{"formula": "cesium palladium carbide Cs9Pd5C5", "sg": "R-3", "xc": "r2SCAN meta-GGA", "shear modulus [GPa]": 9, "Young's modulus [GPa]": 24}
{"formula": "α-Sr3(PO4)2", "sg": "R-3m", "xc": "r2SCAN meta-GGA", "hydrogenic donor ionization energy E_D [meV]": 54.3, "effective donor Bohr radius a_D [Å]": 9.5, "static relative permittivity ε_r screening a point charge": 15.0}
{"formula": "Nb3V2Ge3C", "sg": "P63/mcm", "xc": "r2SCAN+rVV10", "theoretical VBM–CBM gap [eV]": 0.00}
{"formula": "copper iridium oxide CuIr15O36", "sg": "P2/m", "xc": "r2SCAN meta-GGA", "shear modulus [GPa]": 62, "Young's modulus [GPa]": 166}
{"formula": "HgMgSi2O6", "sg": "C2/c", "xc": "r2SCAN meta-GGA", "volume per atom [Å³/atom]": 11.5}
{"formula": "Mo3AlB8", "sg": "P6/mmm", "xc": "r2SCAN meta-GGA", "heat of formation [eV per atom]": -0.22}
{"formula": "BiAsO3", "sg": "P-1", "case": "(011) face", "xc": "r2SCAN meta-GGA", "surface energy γ [J m⁻²]": 0.24}
{"formula": "lead gallium fluoride PbGaF7", "sg": "P21", "xc": "r2SCAN meta-GGA", "shear modulus [GPa]": 44, "Young's modulus [GPa]": 93}
{"formula": "In4Mg2SeS7", "sg": "Cm", "xc": "r2SCAN+rVV10", "heat of formation [eV per atom]": -1.03}
{"formula": "HfZnK2SeS3", "sg": "Cm", "xc": "HSE06 hybrid DFT", "theoretical direct gap E_g^dir [eV]": 1.98, "theoretical SOC-corrected band gap [eV]": 1.96}
{"formula": "In2ZnGeN4", "sg": "I-42m", "xc": "r2SCAN meta-GGA", "magnetic moment [μB per atom]": 0.00}
{"formula": "Ti6Hf3BaC6O6", "sg": "C2/m", "case": "(001) face", "xc": "r2SCAN meta-GGA", "surface energy γ [J m⁻²]": 0.74}
{"formula": "Be2InSi2N5", "sg": "C2", "xc": "r2SCAN meta-GGA", "volume per atom [Å³/atom]": 9.5}
{"formula": "SiC2H4F4", "sg": "P-1", "xc": "r2SCAN+rVV10", "stabilisation energy of the self-trapped hole relative to the delocalised hole [eV]": 0.39, "depth of the hole polaron level [eV]": 0.97, "activation energy for hole hopping [eV]": 0.00}
{"formula": "lithium copper vanadium oxide LiCuVO4", "sg": "Imma", "xc": "r2SCAN+U", "theoretical VBM–CBM gap [eV]": 1.09, "lab value": "optical gap 2.15 eV (single crystal, along b, ellipsometry on cooling)"}
{"formula": "CsTi4Ru10Al4As2", "sg": "I4/mmm", "xc": "r2SCAN meta-GGA", "density ρ [g/cm³]": 7.56, "energy above the lowest-energy combination of other phases [meV per atom]": 37, "cohesive energy of the solid [eV per atom]": 5.59, "Fermi-level density of states [per eV per atom]": 0.38}